{"formula": "lithium tetrafluoroaluminate", "sg": "P2_1/c, #14", "case": "temperature: 300", "xc": "Boltzmann equation in PET-MAD, on a structure that the potential relaxed and DFT didn't", "off-diagonal share of the lattice thermal conductivity at 300 K in an MLIP-based BTE calculation [%]": 10, "relative contribution of four-phonon processes to the scattering of heat-carrying modes at 300 K, from the Boltzmann transport equation with a machine-learned potential [%]": 8, "phonon mean free path at 50% cumulative lattice thermal conductivity at 300 K (BTE, machine-learning potential) [nm]": 8.8}
{"formula": "Au1 S2 Ta1", "sg": "P6_3/mmc, #194", "case": "temperature: 300", "xc": "Boltzmann equation in PET-MAD, on a structure that the potential relaxed and DFT didn't", "off-diagonal share of the lattice thermal conductivity at 300 K in an MLIP-based BTE calculation [%]": 0.0, "relative contribution of four-phonon processes to the scattering of heat-carrying modes at 300 K, from the Boltzmann transport equation with a machine-learned potential [%]": 17, "phonon mean free path at 50% cumulative lattice thermal conductivity at 300 K (BTE, machine-learning potential) [nm]": 133.8}
{"formula": "AlTaO4", "sg": "Pbcn", "case": "temperature: 300", "xc": "Boltzmann equation in PET-MAD, on a structure that the potential relaxed and DFT didn't", "off-diagonal share of the lattice thermal conductivity at 300 K in an MLIP-based BTE calculation [%]": 6, "relative contribution of four-phonon processes to the scattering of heat-carrying modes at 300 K, from the Boltzmann transport equation with a machine-learned potential [%]": 4, "phonon mean free path at 50% cumulative lattice thermal conductivity at 300 K (BTE, machine-learning potential) [nm]": 38.4, "κ_L along a at 300 K (MLIP, BTE) [W m-1 K-1]": 13.47, "lattice thermal conductivity along the b axis at 300 K from the Boltzmann transport equation with a machine-learning potential [W m-1 K-1]": 7.32, "c-axis lattice thermal conductivity at 300 K from the Boltzmann transport equation with a machine-learned potential [W m-1 K-1]": 11.67, "experiment": "AlTaO4 (C2/m): thermal conductivity = 3.9 W/(m K) (polycrystal, 94.5% dense, 298 K, laser flash with DSC heat capacity)"}
{"formula": "CuNbS2", "sg": "R3m", "case": "temperature: 300", "xc": "Boltzmann equation in PET-MAD, on a structure that the potential relaxed and DFT didn't", "off-diagonal share of the lattice thermal conductivity at 300 K in an MLIP-based BTE calculation [%]": 3, "relative contribution of four-phonon processes to the scattering of heat-carrying modes at 300 K, from the Boltzmann transport equation with a machine-learned potential [%]": 17, "phonon mean free path at 50% cumulative lattice thermal conductivity at 300 K (BTE, machine-learning potential) [nm]": 134.2}
{"formula": "Rb2PdPt2Se4", "sg": "Fmmm", "case": "temperature: 300", "xc": "Boltzmann equation in PET-MAD, on a structure that the potential relaxed and DFT didn't", "off-diagonal share of the lattice thermal conductivity at 300 K in an MLIP-based BTE calculation [%]": 9, "relative contribution of four-phonon processes to the scattering of heat-carrying modes at 300 K, from the Boltzmann transport equation with a machine-learned potential [%]": 17, "phonon mean free path at 50% cumulative lattice thermal conductivity at 300 K (BTE, machine-learning potential) [nm]": 7.4}
{"formula": "Ba1 Pt3 Se4", "sg": "P4/m, #83", "case": "temperature: 300", "xc": "Boltzmann equation in PET-MAD, on a structure that the potential relaxed and DFT didn't", "off-diagonal share of the lattice thermal conductivity at 300 K in an MLIP-based BTE calculation [%]": 1, "relative contribution of four-phonon processes to the scattering of heat-carrying modes at 300 K, from the Boltzmann transport equation with a machine-learned potential [%]": 7, "phonon mean free path at 50% cumulative lattice thermal conductivity at 300 K (BTE, machine-learning potential) [nm]": 35.4}
{"formula": "DyScOS2", "sg": "Pnma", "case": "temperature: 300", "xc": "Boltzmann equation in PET-OMat, on a structure that the potential relaxed and DFT didn't", "off-diagonal share of the lattice thermal conductivity at 300 K in an MLIP-based BTE calculation [%]": 5, "relative contribution of four-phonon processes to the scattering of heat-carrying modes at 300 K, from the Boltzmann transport equation with a machine-learned potential [%]": 5, "phonon mean free path at 50% cumulative lattice thermal conductivity at 300 K (BTE, machine-learning potential) [nm]": 21.4}
{"formula": "Mo1 O4 Ra1", "sg": "I4_1/a, #88", "case": "temperature: 300", "xc": "Boltzmann equation in PET-MAD, on a structure that the potential relaxed and DFT didn't", "off-diagonal share of the lattice thermal conductivity at 300 K in an MLIP-based BTE calculation [%]": 19, "relative contribution of four-phonon processes to the scattering of heat-carrying modes at 300 K, from the Boltzmann transport equation with a machine-learned potential [%]": 22, "phonon mean free path at 50% cumulative lattice thermal conductivity at 300 K (BTE, machine-learning potential) [nm]": 7.6}
{"formula": "NiAs-type barium oxide", "sg": "P6_3/mmc, #194", "case": "temperature: 300", "xc": "Boltzmann equation in PET-MAD, on a structure that the potential relaxed and DFT didn't", "off-diagonal share of the lattice thermal conductivity at 300 K in an MLIP-based BTE calculation [%]": 6, "relative contribution of four-phonon processes to the scattering of heat-carrying modes at 300 K, from the Boltzmann transport equation with a machine-learned potential [%]": 11, "phonon mean free path at 50% cumulative lattice thermal conductivity at 300 K (BTE, machine-learning potential) [nm]": 5.6}
{"formula": "Br2 Cd1 Hg2 S2", "sg": "I2_12_12_1, #24", "case": "temperature: 300", "xc": "Boltzmann equation in PET-MAD, on a structure that the potential relaxed and DFT didn't", "off-diagonal share of the lattice thermal conductivity at 300 K in an MLIP-based BTE calculation [%]": 25, "relative contribution of four-phonon processes to the scattering of heat-carrying modes at 300 K, from the Boltzmann transport equation with a machine-learned potential [%]": 17, "phonon mean free path at 50% cumulative lattice thermal conductivity at 300 K (BTE, machine-learning potential) [nm]": 12.0}
{"formula": "Ir1 Na1 S2", "sg": "R-3m, #166", "case": "temperature: 300", "xc": "Boltzmann equation in PET-MAD, on a structure that the potential relaxed and DFT didn't", "off-diagonal share of the lattice thermal conductivity at 300 K in an MLIP-based BTE calculation [%]": 1, "relative contribution of four-phonon processes to the scattering of heat-carrying modes at 300 K, from the Boltzmann transport equation with a machine-learned potential [%]": 11, "phonon mean free path at 50% cumulative lattice thermal conductivity at 300 K (BTE, machine-learning potential) [nm]": 59.4}
{"formula": "Ba4P2Te", "sg": "I-42d", "case": "temperature: 300", "xc": "Boltzmann equation in PET-MAD, on a structure that the potential relaxed and DFT didn't", "off-diagonal share of the lattice thermal conductivity at 300 K in an MLIP-based BTE calculation [%]": 14, "relative contribution of four-phonon processes to the scattering of heat-carrying modes at 300 K, from the Boltzmann transport equation with a machine-learned potential [%]": 8, "phonon mean free path at 50% cumulative lattice thermal conductivity at 300 K (BTE, machine-learning potential) [nm]": 20.0}